Calculated properties

Crystal & Space group & System & Theory & Remark & Result & lab value \\
\hline
trigonal CuHfN$_{2}$ & P3m1, #156 & - & LDA+SOC & - & density of states within about 0.2 eV of the Fermi level 0.890 states/eV per atom & - \\
PCl3 & P-1 & - & r²SCAN+rVV10 & - & calculated band gap 3.69 eV & - \\
Ta3TiW4 & P4/mmm & - & HSE06 & - & bulk modulus 246 GPa & - \\
NbMnRu2 & P4/mmm & - & r²SCAN-L & - & magnetic moment 0.98 μB/atom & - \\
rhombohedral SrPd & R$\bar{3}$m, #166 & - & vdW-DF3-opt2 & doubtful & mean Fermi velocity 2.531 10⁵ m/s & - \\
tetragonal CaCuAl & I4/mmm, #139 & - & PET-OMat-S (machine-learned potential) & - & volume 21.7 Å³/atom & - \\
V3Pd2 & I4/mmm & - & r2SCAN & - & density of states within about 0.2 eV of the Fermi level 0.867 states/eV per atom; Drude plasma energy (mean over directions) 4.546 eV; Drude plasma energy (in the basal plane) 5.082 eV; Drude plasma energy (along c) 3.217 eV; resistivity times mean free path, ρλ (mean over directions) 9.969 10⁻¹⁶ Ω m²; resistivity times mean free path, ρλ (in the basal plane) 7.940 10⁻¹⁶ Ω m² & - \\
orthorhombic LiTlBr$_{2}$ & Cmcm, #63 & - & HSE06 & without LO-TO splitting & highest zone-center phonon 330 cm-1 & - \\
fluorite-type CoSi2 & Fm-3m & - & MACE-MPA-0 (machine-learned potential) & without LO-TO splitting & highest zone-center phonon 316 cm-1 & - \\
monoclinic Ag$_{3}$Cd$_{2}$BiO$_{6}$ & C2/m, #12 & under biaxial strain of -2% in the (010) plane & PBEsol & - & lowest optical phonon at the zone centre (negative if imaginary) 30.17 cm⁻¹ & - \\
orthorhombic TiAg & Pmma, #51 & - & PET-OMat-S (machine-learned potential) & - & formation energy 0.07 eV/atom & TiAg (P4/nmm): formation enthalpy -3.199 kJ/mol, or -0.01658 eV/atom (powder, direct synthesis calorimetry) \\
trigonal RbZnInBr$_{6}$ & P312, #149 & - & RS-DDH & - & calculated band gap 5.11 eV & - \\
orthorhombic Li$_{3}$Ti$_{3}$Ir$_{3}$Sn$_{2}$Si & Imm2, #44 & - & LDA & - & formation energy -0.79 eV/atom & - \\
rhombohedral BiAlO$_{3}$ & - & - & PBEsol & - & volume 11.0 Å³/atom & - \\
hexagonal RuRh & P$\bar{6}$m2, #187 & - & PET-OMAD-S (machine-learned potential) & - & shear modulus (Hill average) 160.4 GPa; Young's modulus (Hill average) 410.5 GPa; elastic constant C11 531.8 GPa; elastic constant C12 180.1 GPa; elastic constant C13 200.9 GPa; elastic constant C33 567.9 GPa & - \\
trigonal Zn$_{2}$OCl$_{2}$ & P$\bar{3}$m1, #164 & - & HSE06+D3 & - & lowest optical phonon at the zone centre (negative if imaginary) -63.88 cm⁻¹ & - \\
InGa3P3As & R3m & - & GFN1-xTB (tight binding) & - & volume 23.4 Å³/atom & - \\
InBP2 & Pmc21 & - & MS1 & - & volume 17.8 Å³/atom & - \\
rhombohedral Rb$_{2}$InBiBr$_{6}$ & R3, #146 & - & PBEsol & - & electron effective mass 0.34 m_e & - \\
tetragonal TaVMoRu & P4mm, #99 & - & PET-MAD-S 1.6 (machine-learned potential) & - & elastic constant C44 80.95 GPa; Poisson's ratio (Hill average) 0.289; longitudinal speed of sound in a polycrystal 5.266 km/s; transverse speed of sound in a polycrystal 2.869 km/s; elastic Debye temperature 385.4 K & - \\
orthorhombic Pb$_{7}$CdTe$_{8}$ & Pmmm, #47 & - & PBEsol & - & electron effective mass 0.16 m_e & - \\
tetragonal ordered Mg$_{0.2}$Zn$_{0.8}$O & I$\bar{4}$m2, #119 & - & HSE06 & - & lowest optical phonon at the zone centre (negative if imaginary) 93.69 cm⁻¹ & - \\
orthorhombic ordered Mg$_{0.25}$Hg$_{0.5}$Zn$_{0.25}$Te & Pmm2, #25 & constrained to the CdHg$_{2}$ZnTe$_{4}$ lattice & MACE-MPA-0 (machine-learned potential) & without LO-TO splitting & highest zone-center phonon 221 cm-1 & - \\
tetragonal Pd$_{5}$AgSi & P4/mmm, #123 & - & HISS & - & calculated band gap 0.00 eV & - \\